Calculated properties

PBE+D3 gives Ga₂AlP₃ (Cc) (remark: doubtful: it includes the strain energy of another functional's geometry) a configurational energy (Imm2 ordering taken as zero) of 0.013 meV atom⁻¹.
DFT-PBEsol gives CsCl-type MgAg a D(E) averaged from about 0.2 eV below to about 0.2 eV above EF of 0.275 states/eV per atom, an average Fermi velocity of 13.26 10⁵ m/s and a melting temperature of 1083 K. As measured, it has a melting point of 1093 K.
GW (G0W0@PBE) gives C (Fd3̄m) (under biaxial strain of -0.5% in the (111) plane) a theoretical minimum direct band gap of 7.348 eV. In the lab, unstrained C (Fd-3m) shows a smallest direct gap of 7.3 eV (ultraviolet reflectance with Kramers-Kronig analysis).
PBE0 gives wurtzite ZnS (P6₃mc) a theoretical band-gap energy of 4.1 eV. As measured, it has a band gap of 3.91 eV (2H, 2 K, gap at Gamma).
DFT-PBEsol gives PdCu₄Al₄Sn (Cm) (under biaxial strain of +1.5% in the (001) plane) a mean atomic volume of 15 Å³/atom.
DFT-PBEsol predicts that NiAs-type SnCu (-0.5% axial strain in the [0001] direction) (remark: without LO-TO splitting) has a maximum zone-center phonon frequency (no LO-TO splitting) of 244 cm⁻¹.
PBE+D3 predicts that Li₂N₂S₃O₃ (C2) (+2% axial strain in the [100] direction) has a total energy per atom referenced to zero strain of 0.900 meV atom⁻¹ and a uniaxial stress σ (positive in tension) of 1.049 GPa.
DFT-PBEsol gives SrSnNbTiO₆ (F4̄3m) (pressurized to 5 GPa) a D(E) averaged from about 0.2 eV below to about 0.2 eV above EF of 0.256 states/eV per atom.
DFT-r2SCAN gives SiGeO₄ (P2₁/c) a mean atomic volume of 9 Å³/atom.
DFT-PBEsol predicts that RbNaLi₂O₂ (Pmn2₁) (-1.2% axial strain in the [001] direction) has a theoretical band-gap energy of 1.7 eV.
GW (G0W0@PBE) gives In₃ScAl₂N₆ (P31m) (-2.4% axial strain in the [112̄0] direction) a theoretical band-gap energy of 1.8 eV.
GLLB-SC predicts that BaAg₂SnS₄ (I222) (under biaxial strain of +1% in the (001) plane) has a theoretical band-gap energy of 1.4 eV. Experimentally, unstrained BaAg2SnS4 (orthorhombic, I222) has a band gap of 1.77 eV (single crystal).
DFT-r2SCAN gives AgY (Pm-3m) a D(E) averaged from about 0.2 eV below to about 0.2 eV above EF of 0.596 states/eV per atom and an average Fermi velocity of 6.012 10⁵ m/s.
DFT (LDA) gives ZrIr4Zn (F-43m) (at 6 GPa) a cell parameter a of 7.197 angstrom, a crystal density of 16.49 g/cc, a nearest-neighbor distance averaged over all atoms of 2.684 angstrom, a minimum distance from Zn to its nearest neighbors of 2.982 angstrom, a longest center-to-vertex distance in the Zn coordination polyhedron of 3.116 angstrom and a volumetric change of -2.105 %.
DFT-PBEsol gives ScInN2 (R-3m) (+3% biaxial strain in the (10-10) plane, other dimensions held) a nearest-neighbor distance averaged over all atoms of 2.286 angstrom, a minimum distance from N to its nearest neighbors of 2.266 angstrom and a longest center-to-vertex distance in the N coordination polyhedron of 2.381 angstrom.
DFT-r2SCAN gives YGa4N5 (C2/m) a formation energy of -0.5 eV per atom.